First-principles data

formula & space group & system & method & remark & result & experimental value \\
\hline
Sr2TiMnO6 & Fm-3m & +5.4% shear strain between [001] and [110] & mBJ & - & highest spin moment of any atom 2.588 μB & - \\
BaSrZrSnO$_{6}$ & No. 47 & - & DFT-PBE & - & calculated minimum vertical band gap 3.609 eV & - \\
NaZnHBr2 & Pmmm & - & MACE-MPA-0 (machine-learned potential) & - & atomic volume 20.3 A^3/atom & - \\
Rb$_{5}$Sr$_{2}$As$_{3}$ & No. 139 & - & DFT-PBEsol & doubtful: it includes the strain energy of another functional's geometry & ΔH$_{f}$ -0.66 eV per atom & - \\
WMo$_{3}$S$_{8}$ & No. 25 & +1.2% biaxial strain in the (010) plane & PBE+D3(BJ) & doubtful & electron effective mass m* 0.73 m₀ & - \\
wurtzite HgSe & No. 186 & - & revPBE+D3(BJ) & - & ΔH$_{f}$ -0.12 eV per atom & HgSe (F-43m): formation enthalpy -46 kJ/mol, or -0.24 eV/atom (298 K, thermochemical tables) \\
In$_{3}$AlGa$_{2}$P$_{6}$ & No. 157 & - & PET-OMat-S (machine-learned potential) & - & incompressibility 67 GPa & - \\
1T-HfS2 & P-3m1 & +0.8% biaxial strain in the (0001) plane & PBE+D3(BJ) & - & atomic volume 21.8 A^3/atom & - \\